{"compound": "Zn2SSe", "space_group": "R3m", "system": "neutral Se vacancy, 28-atom cell, from the pure elements", "method": "PET-MAD-S 1.6+D3(BJ) (machine-learned potential)", "defect formation energy [eV]": 3.51}
{"compound": "(11-20)-oriented rhombohedral Pb2SSe surface", "space_group": "R-3m, No. 166", "system": "8.5 Å thick film", "method": "DFT-HSE06", "calculated smallest direct gap [eV]": 1.820, "measured": "bulk PbS0.5Se0.5 (alloy, Fm-3m): band gap 0.33 eV (300 K)"}